DFT results

RhZnBi4 (space group P4/mmm) by PET-OMat-S (machine-learned potential) → bulk modulus 55 GPa
trigonal HgZn2Se3 (space group No. 156), Zn-site Fe (Fe_Zn) (site 4 of 4), 1 in 12 by r2SCAN meta-GGA → lattice constant a 4.099 Å, lattice constant c 20.54 Å, mean distance from the doped site to its 4 nearest neighbours 2.462 Å, change in volume per atom 0.120 %
SrCaPt8B2 (space group P6/mmm) by GGA-PBEsol → density of states within about 0.4 eV of the Fermi level 0.503 states/eV per atom
tetragonal LiBaOH (space group No. 129) by DSH → calculated widest gap near the Fermi level 4.295 eV, calculated gap between filled and empty levels 4.295 eV
MgLa2GeO6 (space group R-3), Nb substituting for Ge, 1 in 4 by r2SCAN meta-GGA → lattice constant a 5.577 Å, lattice constant c 13.36 Å, mean distance from the doped site to its 6 nearest neighbours 2.025 Å, change in volume per atom 2.273 %
tetragonal Y5AuSe4 (space group No. 87) by GGA-PBEsol → density of states within about 0.2 eV of the Fermi level 0.348 states/eV per atom, shear modulus (Hill average) 42.66 GPa, Young's modulus (Hill average) 109.1 GPa, elastic constant C11 171.4 GPa, elastic constant C12 49.36 GPa, elastic constant C13 24.69 GPa
cubic LiCu3MnSe4 (space group No. 215), Mn-site Cr (Cr_Mn), 1 in 4 by r2SCAN meta-GGA → lattice constant a 5.675 Å, mean distance from the doped site to its 4 nearest neighbours 2.327 Å, change in volume per atom 0.044 %
Ca3YZr2N6, (010) film, about 10 Å thick ({11-20} on the underlying hexagonal axes), with Sr for the outermost Ca by HSE06 hybrid DFT → work function 3.58 eV
tetragonal digallium pentatelluride (space group No. 87) by DD-r2SCANH → calculated widest gap near the Fermi level 1.594 eV, calculated gap between filled and empty levels 1.594 eV; vs observed: Ga2Te5 (I4/m): smallest direct gap 1.36 eV (film, optical absorption corrected for scattering)
orthorhombic Ta11W (space group No. 65) by r2SCAN meta-GGA → lattice constant a 4.655 Å, lattice constant b 13.97 Å, lattice constant c 6.585 Å, density 16.87 g/cm³, mean distance to the nearest neighbour 2.827 Å, shortest distance between two atoms 2.807 Å
monoclinic HfTi2Ni2Si3 (space group No. 6), Ni-site Cu (Cu_Ni) (5-fold site), 1 in 8 by GGA-PBEsol → substitution energy 0.85 eV
HfZrMoZn (space group F-43m), (110) surface, 9.3 Å film by HSE06 hybrid DFT → work function 4.17 eV
PtCu2 (space group I41/amd) by MS-PBEl → density of states within about 0.4 eV of the Fermi level 0.532 states/eV per atom
orthorhombic lanthanum gallate (space group No. 62) by GW (G0W0@PBE) → calculated widest gap near the Fermi level 5.277 eV, calculated gap between filled and empty levels 5.277 eV; vs observed: band gap 4.4 eV (orthorhombic perovskite)
orthorhombic ZrBr2Cl (space group No. 38), neutral Cl vacancy (V_Cl), 32-atom cell by r2SCAN+D3(BJ) → mean outward shift of the defect site's first shell of neighbours 0.204 Å, largest shift of a host atom 0.218 Å
tetragonal Cd3In (space group No. 123), under +0.8% of biaxial strain in the (001) plane by MS-PBEl → density of states within about 0.4 eV of the Fermi level 0.329 states/eV per atom